Calculations on Ga$_{6}$P$_{5}$As (space group P$\bar{4}$m2, #115) with LDA yield a calculated band gap of 1.4 eV.

Calculations on Zn$_{2}$STe (space group R3m, #160) (+1.8% shear deformation between [0001] and [1$\bar{1}$00]) with HSE06 yield a calculated band gap of 1.2 eV. As measured, unstrained ZnS0.5Te0.5 (alloy) has a band gap of 2.36 eV.

With HSEsol, we obtain for the scandium yttrium indium oxide Sc$_{6}$YInO$_{12}$ (space group R$\bar{3}$, #148) (same cell size and shape as Sc$_{6}$YGaO$_{12}$) a calculated band gap of 6.0 eV.

Calculations on the ruthenium silicide Ru$_{5}$Si (space group Cmmm, #65) with MS-B86bl yield a calculated band gap of 0.0 eV.

Calculations on intermetallic Sc$_{2}$Ru$_{2}$Al (space group Immm, #71) with TASK yield a calculated band gap of 0.0 eV.

With r2SCAN, we obtain for HfSi$_{2}$GeO$_{8}$ (space group Cmmm, #65) a calculated band gap of 3.9 eV.

Calculations on SrZnB$_{2}$O$_{5}$ (space group C2, #5) with DD-PBE0 yield a calculated band gap of 7.3 eV.

With r2SCAN+D3(BJ), we obtain for Mg2GeO4 (space group Imma) (-1% uniaxial strain along [001]) a calculated band gap of 3.9 eV. In the lab, Mg2GeO4 (spinel, Fd-3m) shows an optical gap of 5.1 eV (film, spectroscopic ellipsometry).

With evGW@r2SCAN, we obtain for GaAlB$_{2}$N$_{4}$ (space group Pm, #6) a calculated band gap of 5.7 eV.

With BLYP, we obtain for SnPbGe$_{4}$S$_{2}$Te$_{4}$ (space group Cm, #8) a calculated band gap of 0.7 eV.

Calculations on ZrTiTa2Ge2 (space group I4mm) with PBEsol yield a calculated band gap of 0.0 eV.

With AM05, we obtain for GaScAl2N4 (space group Cm) a calculated band gap of 1.9 eV.

With HSE06, we obtain for intermetallic TiAg$_{3}$ (space group P6$_{3}$/mmc, #194) (+2% (0001) biaxial strain) a calculated band gap of 0.0 eV.

Calculations on Ru$_{2}$Ni$_{2}$GeSi (space group P4mm, #99) (same cell size and shape as Pt$_{2}$Ni$_{2}$GeSi) with PBEsol yield a calculated band gap of 0.0 eV.

With PBEsol, we obtain for CsK2As (space group Fm-3m) (on the lattice of CsK2Sb) a calculated band gap of 0.4 eV.

Calculations on AlBP$_{2}$ (space group Pmn2$_{1}$, #31) with HSE06 yield a calculated band gap of 1.2 eV.

With HSE06, we obtain for HgSbOSe (space group C2, #5) a calculated band gap of 1.4 eV.

Calculations on the magnesium zinc oxide Mg$_{3}$ZnO$_{4}$ (space group Pmmm, #47) (+2.4% (001) biaxial strain) with r2SCANh yield a calculated band gap of 4.5 eV.

Calculations on the titanium mercury chloride Ti$_{2}$HgCl$_{4}$ (space group C2/m, #12) (under an applied pressure of 0.5 GPa) with HSE06+D3(BJ) yield a calculated band gap of 0.6 eV.

Calculations on zinc telluride (ZnTe) (space group R3m, #160) with HSE06 yield a calculated band gap of 2.4 eV. Experimentally, ZnTe (F-43m) has a band gap of 2.39 eV (2 K).

With HSE06, we obtain for the cadmium lead tin telluride CdPb$_{3}$Sn$_{2}$Te$_{6}$ (space group Pm, #6) (under an applied pressure of 3 GPa) a calculated band gap of 0.0 eV.

Calculations on the magnesium gallium germanide Mg$_{2}$GaGe (space group Amm2, #38) with HSE06 yield a calculated band gap of 0.0 eV.

With HSE06, we obtain for magnesium monosulfide (MgS) (space group P6$_{3}$mc, #186) a calculated band gap of 4.5 eV.

Calculations on the copper aluminum indium oxide CuAl$_{4}$InO$_{8}$ (space group R3m, #160) with HSEsol yield a calculated band gap of 2.2 eV.